DFT results

* copper cadmium aluminum telluride (CuCd₂AlTe₄) in I-4: r²SCAN+rVV10 density 5.61 g/cm^3, decomposition energy ΔEd (compound minus competing phases) 3 meV atom⁻¹, energy of cohesion 3.02 eV/atom
* Pb₃GeO₅ in P2₁: r²SCAN+rVV10 average volume per atom 16.6 Å³/atom; vs experiment: volume = 16.69 Å³/atom (diffraction)
* Zr8O3N2 in C2/m: isotropic Eliashberg theory in r²SCAN superconducting critical temperature Tc from the isotropic Eliashberg equations 0.0 K
* Ba₃SiO₅ (tribarium silicate) in I4/mcm: r²SCAN with independent particles and HSE06's gap, at long wavelengths long-wavelength birefringence in the independent-particle approximation 0.009, index of refraction n(λ → ∞) at the independent-particle level 1.84
* silver gallium telluride (AgGa₅Te₈) in P-42m: r²SCAN+rVV10 r2SCAN phonon thermal conductivity in the a direction at room temperature from Boltzmann transport theory 3.43 W m⁻¹ K⁻¹, r2SCAN lattice thermal conductivity κL in the b direction at room temperature from the phonon Boltzmann equation 3.43 W m⁻¹ K⁻¹, lattice thermal conductivity along the c axis at room temperature (BTE, r2SCAN) 1.24 W m⁻¹ K⁻¹, thermal-conductivity-weighted median phonon mean free path at room temperature from r2SCAN BTE calculations 38.7 nm, κL (avg., isotopically pure, 300 K, r2SCAN-BTE) 2.74 W m⁻¹ K⁻¹, four-phonon contribution to the total scattering rate of heat-carrying phonons at room temperature (BTE, r2SCAN) 12.3 %; vs experiment: AgGa5Te8 (I41/a): thermal conductivity = 0.54 W/(m K) (polycrystal, 295 K, laser flash)
* titanium arsenide (Ti₄As₃) in I-43d: r²SCAN+rVV10, from the Fermi surface direction-averaged plasma frequency 2.55 eV
* La3SnC in Pm-3m: r²SCAN+rVV10 E_f -0.63 eV/atom
* strontium nickel oxide (SrNi₄O₈) in R-3m, element: Ni: PBEsol+U+V mean linear-response U 9.52 eV, average metal–ligand intersite Hubbard V from linear response 1.26 eV, d-projected weight at the valence-band maximum (VBM) within PBEsol+U+V 17 %
* ZnCN₂ (zinc cyanamide) in I-42d: HSE theoretical lowest direct bandgap 5.24 eV, density 3.26 g/cm^3, decomposition energy ΔEd (compound minus competing phases) -85 meV atom⁻¹
* inverse spinel Ga₂FeO₄ in Imma, start: HSE06: DFT (HSE06) HSE06 starting-point band gap for G0W0 1.13 eV
* Cs₈NaAu₆ intermetallic in R-3: r²SCAN, with independent particles k (film, λ = 193 nm) 0.84, film refractive index at 193 nm 1.12, thickness giving an optical density (OD) of 3 at a wavelength of 193 nm 131 nm
* samarium nickel silicide (Sm₃NiSi₂) in Pnma, (102) surface, treated as non-magnetic: GGA-PBEsol E_surf 1.21 J/m²
* Cu4TiSe4 in I-42m: r²SCAN+rVV10 average volume per atom 19.4 Å³/atom
* zincblende gallium phosphide in F-43m: derived from AMSET without the carriers' screening of phonons (r²SCAN's bands fitted to HSE06's, with spin-orbit coupling), and from the phonons' Boltzmann equation (r²SCAN+rVV10) p-type zT_max at 600 K with κ_lat extrapolated from 300 K 0.062
* TaMnCo₄ intermetallic in F-43m: GGA-PBEsol mean spin polarization of the phonon-limited electrical conductivity 65 %, highest spin polarisation of the phonon-limited conductivity along any direction 65 %, absolute value of the average spin polarisation of the phonon-limited current 65 %, e-ph-limited resistivity at room temperature, minimised over current direction 32.44 micro-ohm cm
* Th2CuC2 in I4/mmm: r²SCAN resistivity ρ at 300 K 32.4 micro-ohm cm